Calculated properties

| Crystal | Space group | System | Functional | Atomic volume [Å³ per atom] | lab value |
|---|---|---|---|---|---|
| NbVTa$_{2}$ | Fm$\bar{3}$m | - | r2SCAN | 16.9 | - |
| MgHgZnTe3 | Imm2 | - | r2SCAN | 32.5 | - |
| α-magnesium sulfate | - | - | r2SCAN | 10.9 | volume = 10.96 Å³/atom (4 K, diffraction) |
| Al$_{3}$GaPAsSb$_{2}$ | Amm2 | - | r2SCAN | 25.3 | - |
| ordered Si$_{0.625}$Ge$_{0.375}$ | P1 | - | GFN1-xTB (tight binding) | 21.0 | - |
| In2AlGaAs2Sb2 | Pm | -1.5% biaxial strain in the (001) plane | PET-OMAD-S (machine-learned potential) | 27.8 | - |
| RuPt$_{2}$ | I4/mmm | - | PBEsol | 14.7 | - |
| RuAl$_{3}$ | P4/nmm | - | r2SCAN | 14.3 | - |
| Ga$_{2}$Al$_{2}$B$_{3}$Sb$_{7}$ | I$\bar{4}$m2 | - | PET-OMAD-S (machine-learned potential) | 23.7 | - |
| La$_{2}$AgCu | P4/mmm | - | r2SCAN | 25.9 | - |
| ScAlN2 | P-4m2 | +1% biaxial strain in the (110) plane | PBEsol | 12.3 | - |
| CaLaCu | Cmcm | - | HSE06 | 31.6 | - |
| LaNiO$_{4}$ | P$\bar{1}$ | uniaxial strain ∥ [001]: -2% | HSE06 | 12.8 | - |
| Mo$_{2}$CuRh | Pmm2 | - | PBEsol | 13.8 | - |
| Ti$_{2}$WIn | P4/mmm | - | vdW-DF3-opt2 | 17.2 | - |
| IrPtSi | F$\bar{4}$3m | - | PET-OMAD-S (machine-learned potential) | 14.7 | - |